First-principles data

Ge2S2SeTe [P3m1] by DFT (LDA) → electronic DOS in a window of about ±0.2 eV centered on the Fermi energy 0.422 states/eV per atom
HfZrSi2O8 [C222] by DFT-PBE → mass density 5.416 g/cm3, average nearest-neighbor distance 1.844 angstrom, cell length a 5.304 angstrom, unit-cell parameter b 9.893 angstrom, lattice constant c 5.304 angstrom, average distance from the Si site to its 6 nearest neighbors 1.850 angstrom
InB3P4 [P-43m] by RPBE+D3 → frequency of the lowest Γ-point optical mode (negative values denote imaginary frequencies) 133.1 cm⁻¹
Si4GeC3 [P-43m], (110) in-plane biaxial strain of -3% by DFT-PBE (remark: doubtful) → E_strained − E_unstrained 27.51 meV atom⁻¹
VZrHfN3 [P3m1], constrained to the HfZrNbN3 lattice by r2SCAN+SOC → electronic DOS in a window of about ±0.4 eV centered on the Fermi energy 0.465 states/eV per atom
ZnCd2MgO4 [Pm] by PBE+D4 → conduction-band effective mass 0.14 m₀
Ga2Zr3 [P4/mbm] by DFT-PBE → electronic DOS in a window of about ±0.2 eV centered on the Fermi energy 1.121 states/eV per atom
GaAs [P63/mmc] by GFN1-xTB (tight binding) → volume 19.8 A^3/atom [measured: GaAs (F-43m): volume = 22.59 Å³/atom (diffraction)]